crystal & symmetry & system & measured & method & average volume per atom [Å³/atom] \\
\hline
VS$_{2}$ & R3m & -3.6% uniaxial strain along [1-100] & - & r2SCAN+D3(BJ) & 17.0 \\
GaAl$_{2}$N$_{3}$ & Immm & - & - & PET-MAD-S 1.6 (machine-learned potential) & 8.6 \\
Pt$_{3}$Cd$_{2}$Cu & P$\bar{3}$m1 & - & - & OFR2 & 15.7 \\
Ir$_{2}$Co$_{4}$AlGa$_{5}$ & I4/mmm & - & - & DFT-PBEsol & 12.2 \\
VW$_{3}$CN$_{3}$ & Amm2 & - & - & r2SCAN+SOC & 9.8 \\
TiPd$_{2}$Sb & P4/mmm & - & - & MS-B86bl & 16.5 \\
BaF$_{2}$ & P6$_{3}$/mmc & - & BaF2 (Fm-3m): volume = 19.86 Å³/atom (diffraction) & DFT-PBEsol & 16.4 \\
GaBNSb & P3m1 & +1.2% biaxial strain in the (0001) plane & - & DFT (LDA) & 14.9 \\
omega-Ta & P6/mmm & - & Ta (P-421m): volume = 18.41 Å³/atom (diffraction) & DFT-r2SCAN & 18.4 \\
Ca4GeTe5 & I4 & - & - & DFT-HSE06 & 31.7 \\
LiZnSbO$_{4}$ & I$\bar{4}$ & - & - & DFT-r2SCAN & 13.8 \\
ZnCd$_{2}$HgS$_{3}$Se & Pm & - & - & MS0 & 25.0 \\
ZnGe & Cmc2$_{1}$ & - & - & DFT-PBEsol & 19.7 \\
XeF$_{2}$ & I4/mmm & at 4 GPa & - & HSE06+D3 & 18.3 \\
Y$_{7}$InO$_{12}$ & Pm & - & - & r2SCAN+rVV10 & 12.6 \\
Zr$_{4}$GeC$_{2}$As & P$\bar{6}$m2 & - & - & HSE03 & 16.3 \\